Computed values

According to GGA-PBEsol, MgLaLuO<sub>4</sub> (space group No. 107) (under 1.5 GPa pressure) (remark: doubtful) has a hole mass (harmonic mean over directions) of 2.171 m_e.
At the LDA level, Al<sub>4</sub>PAs<sub>2</sub>Sb (space group No. 25) (+3% equibiaxial strain in (001), other strain components zero) (remark: doubtful) shows a hole mass (harmonic mean over directions) of 0.384 m_e.
According to GGA-PBE, Pb<sub>2</sub>ZrHfO<sub>6</sub> (space group No. 25) (remark: doubtful) has a hole mass (harmonic mean over directions) of 0.557 m_e.
According to PW91, Li<sub>2</sub>TaNbO<sub>6</sub> (space group No. 148) (+2% axial strain in the [1-100] direction) has an energy relative to the unstrained cell of 2.832 meV/atom and a uniaxial stress, positive in tension of 4.115 GPa.
At the MEAM (force field) level, CsCl-type CuZr shows a volume of 17.3 Å³ per atom.
Experiment gives ZrH2 (I4/mmm) a volume of 9.13 Å³/atom (diffraction). According to SevenNet-l3i5 (machine-learned potential), delta-ZrH2 (space group Fm-3m) has a volume of 9.3 Å³ per atom.
In experiments on YNbO4 (C2/c), the volume is 12.22 Å³/atom (diffraction). At the PET-OMat-S+D3(BJ) (machine-learned potential) level, YNbO<sub>4</sub> (yttrium orthoniobate) (space group No. 13) shows a volume of 12.4 Å³ per atom.
According to optB88-vdW, MoNi<sub>3</sub>Ge<sub>2</sub>Si<sub>2</sub> (space group No. 6) (constrained to the CoNi<sub>3</sub>Ge<sub>2</sub>Si<sub>2</sub> lattice) has a theoretical band gap of 0.00 eV.
At the GGA-PBEsol level, InGaAlSb<sub>3</sub> (space group No. 156) (+0.75% axial strain in the [1-100] direction) shows a lattice constant a of 4.448 Å, a lattice constant c of 10.86 Å, a density of 5.177 g/cm³, a mean distance to the nearest neighbour of 2.682 Å, a shortest distance from Sb to its first shell of neighbours of 2.658 Å and a longest distance from Sb to its first shell of neighbours of 2.811 Å.
At the MACE-MPA-0 (machine-learned potential) level, MgY<sub>4</sub>P<sub>4</sub>O (space group No. 215) shows a volume of 21.7 Å³ per atom.
According to vdW-DF-cx, Li2TaO2 (space group P-3m1) has a volume of 9.2 Å³ per atom.
At the GGA-PBEsol level, Cs<sub>2</sub>CuF<sub>6</sub> (space group No. 225) (-4.5% equibiaxial strain in (001), other strain components zero) (remark: doubtful) shows a density of states within about 0.2 eV of the Fermi level of 0.551 states/eV per atom and an energy relative to the unstrained cell of 13.71 meV/atom.
According to GGA-PBEsol, Sn<sub>3</sub>GeSi<sub>2</sub>N<sub>8</sub> (space group No. 6) (+3% equibiaxial strain in (001), other strain components zero) has a theoretical smallest direct gap of 1.026 eV.
According to revTPSS, Ru<sub>2</sub>GeSi (space group No. 123) (+2% equibiaxial strain in (110), other strain components zero) (remark: doubtful) has a mean Fermi velocity of 7.613 10⁵ m/s.
Experimentally, BP (F-43m) has a volume of 11.77 Å³/atom (diffraction). According to r²SCAN+D4, wurtzite boron monophosphide has a volume of 11.6 Å³ per atom.
At the LDA level, TiNbNO<sub>3</sub> (space group No. 4) shows a theoretical band gap of 2.02 eV.